Calculated properties

HSE06 hybrid DFT run on Ba2CdS3 (P-3m1) finished: volume per atom = 28.0 Å³ per atom [measured: Ba2CdS3 (Pnma): volume 27.77 Å³/atom (diffraction)]